Task: estimate the HSE06 result for LuOBr (space group P4/nmm, tetragonal).
Answer: theoretical least direct gap 5.65 eV

Task: estimate the HSE06 result for Tl2SiF6 (space group Fm-3m).
Answer: theoretical least direct gap 6.05 eV and theoretical band gap with spin-orbit coupling 5.82 eV

Q: What does HSE06 give for Cu$_3$CsO$_2$ (space group P$\bar{3}$m1, trigonal)?
A: The theoretical least direct gap is 2.97 eV, the density is 4.36 g/cm³ and the energy above competing phases is -27 meV/atom.

Task: estimate the HSE06 result for ZrSeO$_3$F$_2$ (space group Pnma, orthorhombic).
Answer: theoretical least direct gap 5.48 eV

Q: What does HSE06 give for cubic AgCs$_2$SbBr$_6$?
A: The theoretical least direct gap is 2.66 eV.

Task: estimate the r2SCAN+rVV10 result for HfPbS$_3$ (space group Pnma, orthorhombic).
Answer: theoretical least direct gap 1.59 eV

Task: estimate the HSE06 result for CdMg$_2$As$_2$ (space group I$\bar{4}$2d, tetragonal).
Answer: theoretical least direct gap 1.36 eV

Q: What does HSE06 give for SeS$_2$ (space group R$\bar{3}$m, rhombohedral)?
A: The theoretical least direct gap is 1.33 eV.

Task: estimate the HSE06 result for K$_2$P$_2$S$_6$ (space group Immm, orthorhombic).
Answer: theoretical least direct gap 2.65 eV

Task: estimate the r2SCAN result for AuCsTe (space group Pmma, orthorhombic).
Answer: theoretical least direct gap 1.47 eV

Task: estimate the r2SCAN result for NbTi$_3$La$_4$KO$_{15}$ (space group P$\bar{3}$, trigonal).
Answer: theoretical least direct gap 3.22 eV

Task: estimate the HSE06 result for CuNaO (space group Cmme, orthorhombic).
Answer: theoretical least direct gap 2.59 eV, density 4.11 g/cm³ and energy above competing phases 69 meV/atom

Task: estimate the HSE06 result for IrNaS$_2$ (space group P$\bar{3}$m1, trigonal).
Answer: theoretical least direct gap 2.36 eV

Task: estimate the HSE06 result for RaB2S4 (space group I4).
Answer: theoretical least direct gap 4.06 eV

Q: What does HSE06 give for TlSbP$_2$Se$_6$ (space group P2$_1$, monoclinic)?
A: The theoretical least direct gap is 2.13 eV.
Measurements on it find a band gap of 1.68 eV (powder, diffuse reflectance).

Task: estimate the HSE06 result for cubic SnCsCl$_3$.
Answer: theoretical least direct gap 1.14 eV
Experimentally, it has a band gap of 2.83 eV (cubic perovskite, powder, 300 K, UV-visible diffuse reflectance).

Q: What does r2SCAN give for TaCsTeO$_6$ (space group P312, trigonal)?
A: The theoretical least direct gap is 2.79 eV.

Q: What does HSE06 give for Si$_7$PH$_7$ (space group Pm, monoclinic)?
A: The theoretical least direct gap is 2.35 eV.

Q: What does HSE06 give for Rb2PtS (space group Cmcm)?
A: The theoretical least direct gap is 1.96 eV, the density is 5.46 g/cm³ and the energy above competing phases is 50 meV/atom.

Q: What does HSE06 give for CdCs$_2$O$_2$ (space group I4/mmm, tetragonal)?
A: The theoretical least direct gap is 3.11 eV.

Q: What does HSE06 give for PbS (space group Cmcm, orthorhombic)?
A: The theoretical least direct gap is 1.68 eV and the theoretical band gap with spin-orbit coupling is 1.29 eV.
In experiments on PbS (phase not stated), the band gap is 0.41 eV (direct, bulk). In experiments on PbS (rocksalt, Fm-3m), the smallest direct gap is 0.41 eV (300 K).

Q: What does HSE06 give for Pb$_2$K$_2$Ge$_2$O$_7$ (space group P$\bar{3}$, trigonal)?
A: The theoretical least direct gap is 4.38 eV.

Q: What does HSE06 give for AuNaTe (space group Pmma, orthorhombic)?
A: The theoretical least direct gap is 0.09 eV.

Q: What does r2SCAN+rVV10 give for ScSiTe$_3$ (space group R$\bar{3}$, rhombohedral)?
A: The theoretical least direct gap is 1.29 eV.